Calculated properties

- tetragonal Bi3Ga4InP2 (I-4m2): PBEsol density of states N(E) averaged over approximately EF ± 0.2 eV 0.101 states/eV per atom
- monoclinic BaIn2O4 (P21/m): AK13 average ε∞ 3.681, zero-frequency electronic refractive index (directional average) 1.919
- monoclinic Ga2SeTe2 (Cc): vdW-DF-cx theoretical VBM–CBM gap 0.9 eV [experimental value: Ga2SeTe2 (defect zincblende with ordered vacancy planes, F-43m): band gap = 1.22 eV (optical transmission and reflectance)]
- hexagonal LiPSr (P-6m2): rSCAN V/N 23 Å³/atom
- orthorhombic Cu2S3Si (Imm2), ε_biax = -2.25% in the (010) plane, all other strains zero: DD-PBE0 theoretical VBM–CBM gap 1.2 eV [experimental value: unstrained Cu2S3Si (Cc): band gap = 2.56 eV (powder)]
- Heusler Co2GeTi, ε_biax = +2% in the (110) plane, all other strains zero: LDA density of states N(E) averaged over approximately EF ± 0.2 eV 0.839 states/eV per atom, ⟨vF⟩ 1.867 10⁵ m/s, spin polarization ratio near the Fermi energy -14.27 %, maximum atom-resolved spin moment 0.802 Bohr magnetons, strain energy 13.68 meV atom⁻¹, avg. in-plane stress (+ = tension) 9.072 GPa
- monoclinic BiLaRb2STe3 (Pm): PET-OMAD-S (machine-learned potential) B0 26 GPa
- orthorhombic CSi6Sn3 (Imm2), ε_biax = +3% in the (001) plane, all other strains zero: HSE06 density of states N(E) averaged over approximately EF ± 0.2 eV 0.088 states/eV per atom, strain energy 21.78 meV atom⁻¹, avg. in-plane stress (+ = tension) 5.076 GPa
- orthorhombic AsNbP2Ta2 (Amm2): PBEsol B0 201 GPa
- orthorhombic Co4Ge4Zr3 (Immm): LDA density of states N(E) averaged over approximately EF ± 0.4 eV 0.758 states/eV per atom
- monoclinic AlInTe2 (C2/m): vdW-DF3-opt1 theoretical smallest valence-to-conduction band gap at the same k-point 1.134 eV
- orthorhombic AgCu4Pt4Ti (Pmmm): MACE-MPA-0 (machine-learned potential) B0 160 GPa
- Ca2FeO2F2 (I4/mmm): r²SCAN magnetic moment per atom 0.5 μB per atom
- SbS2 (C2/m), -1% biaxial strain in the (001) plane: PET-MAD-S 1.6+D3(BJ) (machine-learned potential) V/N 23 Å³/atom
- rhombohedral HfLa2O6Zn (R-3), same cell size and shape as La2ZnPtO6: PBEsol static dielectric constant 57
- tetragonal GeSi4 (I-4m2): HSE06 theoretical VBM–CBM gap 1.1 eV [experimental value: Si0.8Ge0.2 (alloy, amorphous): optical gap = 1.62 eV (film, hydrogenated (a-Si1-xGex:H), glow discharge)]
- rhombohedral Ag2InSb2Sn (R3m), -1.5% uniaxial strain parallel to [0001]: r²SCAN length of lattice vector a 4.996 Å, c 21.33 Å, density 7.484 g/cm^3, mean nearest-neighbour distance 2.833 Å, shortest Ag–neighbor distance in the first coordination shell 2.819 Å, d_max from Ag to its first coordination shell 3.003 Å
- trigonal Br6CdCsSc (P312): HSE06 (remark: doubtful) average electron effective mass 0.98 m0
- orthorhombic AlAs2Ga3P2 (Cmm2): PET-OMAD-S (machine-learned potential) B0 73 GPa
- hexagonal Ga3Ir2Ti3 (P-62m): MACE-MPA-0 (machine-learned potential) V/N 16 Å³/atom
- wurtzite ZnSe (P63mc), +1% biaxial strain in the (11-20) plane: r²SCAN length of lattice vector a 4.021 Å, c 6.639 Å, density 5.204 g/cm^3, mean nearest-neighbour distance 2.459 Å, shortest Se–neighbor distance in the first coordination shell 2.459 Å, d_max from Se to its first coordination shell 2.473 Å [experimental value: unstrained ZnSe (wurtzite, P63mc): a = 4.01, c = 6.54 Å, density = 5.28 g/cm³]
- 2H-BaNiO3 (P63/mmc), -1.5% biaxial strain in the (10-10) plane: r²SCAN lowest zone-center optical phonon frequency (negative if imaginary) 51.25 1/cm, average ε∞ 5.575, zero-frequency electronic refractive index (directional average) 2.361
- tetragonal AlAs4Ga2In (I-42m): PET-OMAD-S (machine-learned potential) enthalpy of formation -0.3 eV atom⁻¹
- trigonal Bi4Cl4OS3 (P3m1): r²SCAN+rVV10 lowest zone-center optical phonon frequency (negative if imaginary) 32.78 1/cm
- PtAu2Zn3 (P4/mmm): r²SCAN (remark: without LO-TO splitting) ω_max(Γ) 189 1/cm
- monoclinic As2Mg2PSbSi2 (C2), (001) plane strained biaxially by +1.5%: LDA strain energy 3.387 meV atom⁻¹, avg. in-plane stress (+ = tension) 1.499 GPa
- In2Ga3BP6 (Pmm2): DD-PBE0+SOC theoretical VBM–CBM gap 0.9 eV
- orthorhombic CN2VZr2 (Imm2): PET-OMAD-S (machine-learned potential) modulus of rigidity (Hill average) 140.8 GPa, E_Hill 352.8 GPa, Poisson's ratio (Hill) 0.253, longitudinal acoustic velocity (polycrystalline average) 7.858 km s⁻¹, polycrystalline transverse sound velocity 4.521 km s⁻¹, Debye temperature from elastic wave velocities 672.5 K
- orthorhombic GeO4Ti (Cmmm): GW (G0W0 from r²SCAN) theoretical VBM–CBM gap 3.0 eV
- bismuthinite (Bi2S3): r²SCAN+D3(BJ) (remark: without LO-TO splitting) ω_max(Γ) 307 1/cm
- MoWV4 (F-43m): PBEsol (remark: without LO-TO splitting) ω_max(Γ) 454 1/cm
- tetragonal Al3Cu2Ru (P4/mmm): r²SCAN V/N 13 Å³/atom